ZnIn2Te4 (I-4) / DD-r2SCANH with spin-orbit coupling / calculated VBM–CBM gap: 1.64 eV [lab value: band gap = 1.4 eV (roughly, a direct gap, at an unstated temperature, by optical absorption)]
NbTiTlO₅ (P2₁/m, No. 11) / r2SCAN+rVV10 / modulus of rigidity: 23 GPa / Young's modulus (Y): 62 GPa
Ti2Ni5Pt (Cmcm), species: O2 / r2SCAN / energy liberated on incorporation of O₂: 8.13 eV per molecule / gravimetric O₂ uptake in the first step: 4.9 %
NaMgBi (P4/nmm) / r2SCAN+rVV10 / bulk modulus B0: 27 GPa
PdNa₄Se₂S (Immm, No. 71) / optB86b-vdW / mass density: 3.64 g/cm³ / E_hull (compound itself excluded from the hull): 67 meV/atom
PtMnF₆ (Fm-3m, No. 225), transition: Néel / r2SCAN+U fit to orders / θCW (fit to energies of magnetic configurations): -98 K / magnon band width W_mag (fit to spin configurations): 9 meV / spin-wave velocity (total-energy mapping): 6.5 km/s
Os₂SrO₆ (R32, No. 155) / r2SCAN linear response, mean field / linear-response MFA antiferromagnetic transition temperature T_N: 1029 K
ReSmB₂ (Pnma, No. 62) / r2SCAN / bulk modulus B0: 204 GPa
KTeF₇ (Cmcm, No. 63) / HSE06 / calculated smallest valence-to-conduction band separation at the same k-point: 5.52 eV
CsTlO (C2/m) / HSE06 / calculated smallest valence-to-conduction band separation at the same k-point: 2.57 eV
EuSr₃O₄ (Cmmm, No. 65) / r2SCAN / modulus of rigidity: 61.7 GPa / Young's modulus (Y): 152 GPa
ZnAl2Se4 (I-4) / r2SCAN / electronic dielectric permittivity εel (r2SCAN meta-GGA): 5.63